As measured, BaBr2 (Pnma) has a volume of 33.90 Å³/atom (diffraction).
Task: estimate the PET-MAD-S 1.6+D3(BJ) (machine-learned potential) result for fluorite-type BaBr2.
Answer: volume per atom 37.6 Å^3/atom

Task: estimate the PET-OMat-S (machine-learned potential) result for KLa2NbO6 (C2/m).
Answer: volume per atom 16.2 Å^3/atom

As measured, TiAl2 (Cmmm) has a volume of 16.09 Å³/atom (diffraction).
Task: estimate the DFT (PBEsol) result for TiAl2 (P6222).
Answer: volume per atom 16.5 Å^3/atom

Q: What does DFT (PBEsol) give for Al2 P1 Sb1 (R3m) (pressurized to 3 GPa)?
A: The volume per atom is 23.6 Å^3/atom.

Q: What does DFT-LDA give for C1 Si7 (P-4m2) ((110) plane strained biaxially by -2.4%)?
A: The volume per atom is 16.4 Å^3/atom.

Q: What does DFT (PBEsol) give for PdAg3 (I4/mmm)?
A: The volume per atom is 16.0 Å^3/atom.

Task: estimate the SevenNet-l3i5 (machine-learned potential) result for V3Nb intermetallic (P4/mmm).
Answer: volume per atom 14.8 Å^3/atom

Task: estimate the DFT-LDA result for Al1 B2 Ga2 N5 (Cm).
Answer: volume per atom 8.6 Å^3/atom

Task: estimate the MACE-MPA-0 (machine-learned potential) result for YSc5AlN7 (yttrium scandium aluminum nitride) (R3m) (uniaxial [1-100] strain of -1%).
Answer: volume per atom 11.5 Å^3/atom

Task: estimate the SevenNet-l3i5 (machine-learned potential) result for La2InGa3Al4 (Amm2) (+0.8% uniaxial strain along [001]).
Answer: volume per atom 21.6 Å^3/atom

When unstrained WCo3 (P63/mmc) is measured, the volume is 11.69 Å³/atom (diffraction).
Task: estimate the EAM (force field) result for D019 WCo3 ((10-10) plane strained biaxially by -1.5%).
Answer: volume per atom 12.3 Å^3/atom

Task: estimate the DFT (PBEsol) result for Cu1 P1 S3 (P42/mnm) (pressurized to 2 GPa).
Answer: volume per atom 19.1 Å^3/atom

Q: What does EAM (force field) give for CoPt2Ni2 intermetallic (I4mm)?
A: The volume per atom is 12.3 Å^3/atom.

Q: What does r2SCAN+D4 give for Ga3B4P7 (I-4m2)?
A: The volume per atom is 14.9 Å^3/atom.

Q: What does vdW-DF-cx give for MnGa intermetallic (Cmcm)?
A: The volume per atom is 13.2 Å^3/atom.

Q: What does r2SCAN meta-GGA give for Hf1 Pt1 Ru1 Sb2 Ti1 (Cc)?
A: The volume per atom is 20.2 Å^3/atom.

Task: estimate the rSCAN result for GaAl3N4 (gallium aluminum nitride) (P-4m2) ((001) plane strained biaxially by -1.2%).
Answer: volume per atom 10.5 Å^3/atom

Q: What does DFT (PBEsol) give for HgZn3S4 (mercury zinc sulfide) (Amm2)?
A: The volume per atom is 20.6 Å^3/atom.

Task: estimate the SevenNet-l3i5 (machine-learned potential) result for Ga2 Pb1 S2 Se2 (Cccm).
Answer: volume per atom 25.9 Å^3/atom

Task: estimate the HSE06 hybrid DFT result for NbPdSi (niobium palladium silicide) (P63/mmc).
Answer: volume per atom 15.1 Å^3/atom

Task: estimate the HSE06 hybrid DFT result for Ge1 Si3 Ti4 Y4 (I4mm).
Answer: volume per atom 20.5 Å^3/atom

Task: estimate the DFT-LDA result for RbAlTe2 (rubidium aluminum telluride) (I4/mcm).
Answer: volume per atom 31.7 Å^3/atom

Q: What does DFT (PBEsol) give for Sn2Si3C4Ge (R3m) (at 6 GPa)?
A: The volume per atom is 13.8 Å^3/atom.

When Cs2PdF6 (Fm-3m) is measured, the volume is 20.25 Å³/atom (diffraction).
Q: What does r2SCAN meta-GGA give for Cs2PdF6 (cesium palladium fluoride) (Fm-3m)?
A: The volume per atom is 20.1 Å^3/atom.

Task: estimate the MACE-MPA-0 (machine-learned potential) result for Al1 As1 S1 Zn1 (R3m) ((0001) plane strained biaxially by -2.4%).
Answer: volume per atom 21.2 Å^3/atom

Q: What does HSE06 hybrid DFT give for AlW2Ti intermetallic (Imm2)?
A: The volume per atom is 15.8 Å^3/atom.

Task: estimate the TM result for BaCo2Sb2 (barium cobalt antimonide) (I4/mmm).
Answer: volume per atom 21.8 Å^3/atom

Task: estimate the r2SCAN meta-GGA result for Cd5Hg3S8 (cadmium mercury sulfide) (P3m1).
Answer: volume per atom 25.6 Å^3/atom

Task: estimate the DFT (PBEsol) result for Ca1 Na2 S1 Si1 Te3 (Cm).
Answer: volume per atom 27.4 Å^3/atom

Task: estimate the PET-OMat-S (machine-learned potential) result for As3 Be1 Cd1 Sb1 Sn2 (Cm).
Answer: volume per atom 27.3 Å^3/atom

Q: What does DFT (PBEsol) give for NbRu5Si4 (niobium ruthenium silicide) (P4/mmm)?
A: The volume per atom is 12.9 Å^3/atom.

Q: What does rVV10 give for Cl1 I1 Se1 (P1)?
A: The volume per atom is 35.5 Å^3/atom.